First-principles data

According to r2SCAN meta-GGA, Zr2O [P-3m1, no. 164] has a length of lattice vector a of 3.276 angstrom, a lattice constant c of 5.198 angstrom, a volumetric mass density of 6.822 g/cm3 and an average nearest-neighbor distance ⟨d_NN⟩ of 2.321 angstrom.
According to r2SCAN meta-GGA, alpha-Na2UO4 (+3% shear, axes [100] and [010]) (remark: without LO-TO splitting) has a highest optical phonon frequency at Γ of 761 cm⁻¹.
At the HISS level, C14H24Ge2 [C2/m, no. 12] shows a calculated min. direct gap of 6.180 eV and a hole eff. mass (directional harmonic avg.) of 2.852 mₑ.
At the r2SCAN meta-GGA level, AlNi5 [Cmmm, no. 65] (remark: doubtful) shows a formation energy from the elements of -0.27 eV atom⁻¹.
At the RPA@PBEsol level, TaNbRuCo3 [R3m] (remark: doubtful: it includes the strain energy of another functional's geometry) shows a formation energy from the elements of -0.13 eV atom⁻¹.
According to DFT (PBEsol), La5ScP6 [C2/m] has a DOS within ~0.4 eV of E_F of 0.204 states/eV per atom.
At the EAM (force field) level, Mo2Co3Al [P63/mmc, no. 194] shows a lowest ω_opt(Γ) (< 0 if imaginary) of 27.16 cm⁻¹.
At the mBEEF level, Nb4AlGeC2 [P-6m2, no. 187] shows a DOS within ~0.2 eV of E_F of 0.342 states/eV per atom.
At the PET-OMat-S (machine-learned potential) level, Ti2WAl2 [C2/m, no. 12] (-2.4% biaxial strain parallel to (001)) shows a strain energy per atom of 16.88 meV per atom and an average in-plane stress (tensile positive) of -7.257 GPa.
According to HSE06+BSE, ordered Mg0.5Cd0.25Zn0.25S [P3m1, no. 156] (10% unlike-species pairs, P3m1 ordering) has an index of refraction n at a wavelength of 589 nm accounting for electron-hole attraction of 2.398.
According to HSE06 hybrid DFT, ordered Si0.75Ge0.25C [Amm2, no. 38] (at 12 GPa) has a calculated electronic band gap of 2.81 eV.
According to DFT (PBEsol), La6Sn3N2 [I4/mmm, no. 139] has a formation energy from the elements of -1.03 eV atom⁻¹.
At the HSEsol level, Ba2FeNbO6 [P4/mmm] (started as P4/mmm) shows a magnetic moment per atom of 0.50 μB per atom.
According to r2SCAN+rVV10, CoTeCl [C2/m, no. 12] has a volumetric mass density of 5.737 g/cm3, an average nearest-neighbor distance ⟨d_NN⟩ of 2.399 angstrom, a length of lattice vector a of 13.07 angstrom, a b lattice parameter of 3.503 angstrom, a lattice constant c of 6.283 angstrom and a β (conventional cell) of 116.7 °.
At the HISS level, SrMnZnP [P4/nmm, no. 129] shows a calculated electronic band gap of 0.00 eV.
At the DFT (PBEsol) level, Mn2Pd4InPb [R-3m] shows a DOS within ~0.2 eV of E_F of 0.456 states/eV per atom, a spin polarization P close to the Fermi level of -13.68 %, an arithmetic mean of the Voigt and Reuss shear moduli of 27.26 GPa, a Young's modulus (Voigt–Reuss–Hill average) of 76.80 GPa, a stiffness matrix element C11 of 211.7 GPa and a stiffness matrix element C12 of 116.5 GPa.
At the PET-MAD-S 1.6 (machine-learned potential) level, GeSiC [I41md, no. 109] shows a cell volume per atom of 13.9 Å3/atom.
According to DFT (PBEsol), ordered CsHgBrI1.5Cl0.5 [Pm, no. 6] (under uniaxial strain of -1.6% in the [001] direction) has a calculated electronic band gap of 1.99 eV.
At the r2SCAN meta-GGA level, Fe2NiPd [P4/nmm] shows a cell volume per atom of 12.5 Å3/atom.
According to OFR2, Bi2RuFeO6 [P4/mmm, no. 123] (at 5 GPa) has a magnetic moment per atom of 0.57 μB per atom.
According to r2SCAN meta-GGA, Cs2IrF6 [Fm-3m, no. 225] (+3% (111) biaxial strain, out-of-plane dimension fixed) has a calculated electronic band gap of 0.00 eV.
At the MACE-MPA-0 (machine-learned potential) level, NdPt2Si2 [I4/mmm, no. 139] shows a cell volume per atom of 17.9 Å3/atom.
According to PET-MAD-S 1.6 (machine-learned potential), Ti6AlGa2N3 [C2/m] has an arithmetic mean of the Voigt and Reuss shear moduli of 105.2 GPa, a Young's modulus (Voigt–Reuss–Hill average) of 253.1 GPa, a Hill-averaged Poisson ratio of 0.202, a longitudinal sound velocity v_l (polycrystalline) of 7.318 km/s, a transverse wave speed c_T in a polycrystalline solid of 4.470 km/s and a Θ_D (elastic) of 624.6 K.
In experiments on AuSe (C2/m), the volume is 23.02 Å³/atom (diffraction). At the TM level, AuSe [C2/c, no. 15] shows a cell volume per atom of 21.6 Å3/atom.
According to HSE06 hybrid DFT, CsRbCdFeH6 [P3m1, no. 156] (at the lattice parameters of CsRbMgFeH6) (remark: doubtful) has a hole eff. mass (directional harmonic avg.) of 7.503 mₑ.
At the r2SCAN meta-GGA level, Y2Au3Si [Pmm2] (+1% biaxial strain in the (100) plane) shows a length of lattice vector a of 3.553 angstrom, a b lattice parameter of 4.427 angstrom, a lattice constant c of 8.071 angstrom, a volumetric mass density of 10.42 g/cm3, an average nearest-neighbor distance ⟨d_NN⟩ of 2.738 angstrom and a distance from gold to the closest atom in its first coordination shell of 2.500 angstrom.
According to PBEsol+U, RbNiO6I [P312, no. 149] has an arithmetic mean of the Voigt and Reuss shear moduli of 29.54 GPa, a Young's modulus (Voigt–Reuss–Hill average) of 75.91 GPa, a stiffness matrix element C11 of 166.2 GPa, a stiffness matrix element C12 of 63.94 GPa and a stiffness matrix element C13 of 21.25 GPa.
According to r2SCAN meta-GGA, Fe3Al2 [Fdd2, no. 43] (remark: doubtful: the average over energy may be far from the value at the Fermi level itself, and can even change the other way) has a DOS within ~0.2 eV of E_F of 0.520 states/eV per atom.
According to HSE06 hybrid DFT, NiPd3 [Cmmm, no. 65] (remark: without LO-TO splitting) has a highest optical phonon frequency at Γ of 247 cm⁻¹.
In experiments on LiNb3O8 (P21/c), the volume is 11.40 Å³/atom (diffraction). According to r2SCAN meta-GGA, LiNb3O8 [P21/c, no. 14] has a cell volume per atom of 11.5 Å3/atom.
According to MN12-SX, 2H-WTe2 (under uniaxial strain of -1.5% in the [11-20] direction) has a spectral reflectance at 589 nm of 41.50 %, a real refractive index (589 nm) of 4.373, an imaginary part of the refractive index at 589 nm of 1.016, a real refractive index (193 nm) of 1.575 and an imaginary part of the refractive index at 193 nm of 2.452.
According to DFT (PBEsol), MgRhZn2O6 [R3, no. 146] (at 5 GPa) has a cell volume per atom of 10.0 Å3/atom.